1. trigonal CsInBiH (P3m1), -2% biaxial strain in the (0001) plane: hybrid DFT (HSE06) (remark: doubtful) computed band-gap energy 0.6 eV
2. tetragonal Sr3Sc2Cu2O5Se2 (I4/mmm): hybrid DFT (HSE06) computed band-gap energy 2.8 eV [experiment: band gap = 2.9 eV]
3. orthorhombic KTlCdSnS4 (I222): hybrid DFT (HSE06) computed band-gap energy 3.4 eV
4. orthorhombic perovskite bismuth indate (Pna2_1), +1.6% uniaxial strain along [010], other dimensions held: DFT (r2SCAN) computed band-gap energy 3.4 eV